First-principles data

LiI [Fm-3m] / BEEF-vdW (remark: without LO-TO splitting) / highest Γ-point phonon frequency 108 1/cm; vs measured: LiI (Fm-3m): highest zone-centre phonon = 144 cm⁻¹ (film, far-infrared transmission)
PbBi₆Te₁₀ [R3̄m] / r2SCAN+rVV10 (remark: without LO-TO splitting) / highest Γ-point phonon frequency 145 1/cm
WCo₃ [P6̄m2] / DFT-r2SCAN (remark: has imaginary modes; without LO-TO splitting) / highest Γ-point phonon frequency 235 1/cm